Computed values

- GeSnO3 in Pm-3m, #221: RPBE computed min. direct gap 2.531 eV
- CuNdO2 in I41/amd: MACE-MPA-0 (machine-learned potential) E_f -2.14 eV atom⁻¹
- W5MoN6 in Pmm2, #25, strained +2.25% in shear between [010] and [001]: WC N(E) within ~0.4 eV of EF 0.468 states/eV per atom
- MgZnO2 in P3m1, #156: DFT (PBEsol) K0 133 GPa
- Ge4SSe2Te in Pm, -0.5% biaxial strain in the (001) plane: HSE06@PBE computed VBM–CBM gap 0.92 eV
- GeVS2Se2, isolated sheet: DFT (PBEsol) mean NN distance 2.388 angstrom, vertical distance between the top and bottom atoms 3.125 angstrom, lattice constant a 3.240 angstrom, b lattice parameter 6.176 angstrom, average nearest-neighbor distance at the 6-coordinate Ge site 2.467 angstrom
- tantalum(V) oxide in Cmmm, #65: GLLB-SC computed min. direct gap 5.014 eV; vs expt.: Ta2O5 (Amm2): band gap 4.0 eV (powder, diffuse reflectance)
- SiSn in P3m1, #156: GFN1-xTB (tight binding) shear modulus (VRH average) 23.51 GPa, VRH Young's modulus 62.47 GPa, C11 95.36 GPa, C12 45.70 GPa, C13 40.65 GPa, C33 102.1 GPa
- palladium antimonide in P63/mmc, #194, B4-type starting model: MACE-MPA-0 (machine-learned potential) total energy with respect to the P63/mmc structure 239.7 meV/atom
- Pb2NbSnO6 in P4/mmm, #123: DFT (PBEsol) N(E) within ~0.2 eV of EF 0.334 states/eV per atom
- breithauptite (NiSb) in P63/mmc: DFT (PBEsol) N(E) within ~0.2 eV of EF 0.574 states/eV per atom, average Fermi velocity 6.182 10⁵ m/s
- Ca2ZrSnO6 in P4/mmm: DFT (LDA) C33 358.0 GPa, C44 66.80 GPa